Computed values

We ran hybrid DFT (HSE06) on LaLuCN2O2 in P3m1 and found that its calculated minimum direct band gap is 5.134 eV.
When BaMoAsO6 in P312 is calculated with DFT (r2SCAN), the volume is 14.5 Å3/atom.
When AuZn5 in P-62m (at 7.5 GPa) is calculated with DFT (r2SCAN), the lattice constant a is 4.693 Å, the lattice parameter c is 4.306 Å, the density is 10.59 g/cm^3, the average nearest-neighbor distance ⟨d_NN⟩ is 2.654 Å, the minimum first-shell coordination distance d_min of Au is 2.690 Å and the first-shell Au bond distance (max.) is 2.710 Å.
When CuHg2AlSe4 in I-4 (on the lattice of CuHg2AlS4) is calculated with hybrid DFT (HSE06), the calculated E_gap is 1.30 eV.
When Mg2HgZn2Se5 in I-4m2 (at 0.5 GPa) is calculated with DFT (r2SCAN), the volume change is -0.874 %.
We ran r2SCAN+rVV10+SOC on SrPb4Se2S3 in Immm and found that its calculated E_gap is 0.53 eV.
When CaPb4Se5 in I4/m is calculated with DFT-PBEsol (remark: doubtful), the direction-averaged optical dielectric constant is 16.41 and the long-wavelength refractive index n_∞ averaged over polarisation directions is 4.051.
We ran WC on LaScV2O8 in I-4m2 (remark: doubtful: it includes the strain energy of another functional's geometry) and found that its formation energy from the elements is -2.92 eV per atom.
When Ba2V2Se2OF2 in I4/mmm (-1.5% [100] uniaxial strain) is calculated with DFT-PBEsol (remark: not the ground state; doubtful), the lowest optical-branch frequency at the BZ center (negative for an imaginary mode) is -122.2 1/cm.
When CaZnAgGa in F-43m (at the lattice parameters of CaMgAgGa) is calculated with PBEsol+SOC, the density of states N(E) averaged over approximately E_F ± 0.2 eV is 0.452 states/eV per atom and the Fermi-surface average of v_F is 7.523 10⁵ m/s.
When AgIn2PSe2 in I-4m2 is calculated with hybrid DFT (HSE06), the formation energy from the elements is -0.47 eV per atom.
When ε-Fe2N-type vanadium hemicarbide is calculated with hybrid DFT (HSE06), the C33 is 503.2 GPa, the C44 is 141.3 GPa, the polycrystalline Poisson's ratio ν (Hill average) is 0.296, the polycrystalline longitudinal elastic wave velocity v_l is 8.799 km/s, the polycrystalline shear wave velocity is 4.736 km/s and the Debye temperature (elastic) is 717.6 K. Measurements on VC0.5 (alloy, orthorhombic, Pbcn) find a Debye temperature of 490 K (calorimetric).
We ran DFT-PBEsol on LiAgB2Se4 in I-4 and found that its calculated minimum direct band gap is 2.001 eV.
When BaSrCu3O5 in Amm2 ((001) biaxial strain, ε = -2%) is calculated with DFT (r2SCAN) (remark: without LO-TO splitting), the top zone-centre optical mode is 578 1/cm.
When FePbF6 in Fm-3m is calculated with DFT-PBEsol, the volume is 18.6 Å3/atom.
When RbIO3 in Pmn21 (on the lattice of CsIO3) is calculated with GW (G₀W₀@r2SCAN), the calculated minimum direct band gap is 4.696 eV and the optical transition energy (median) is 9.351 eV. In the lab, unstrained RbIO3 (R3m) shows an optical gap of 4.0 eV (at an unstated temperature).